Sn(SO4)2·2H2O (P21/c): calculated and measured properties

### Volume
| source | value | notes |
|---|---|---|
| lab | 10.86 Å³/atom | 293 K, diffraction |
| r²SCAN+rVV10 | 10.5 Å³/atom | calculated |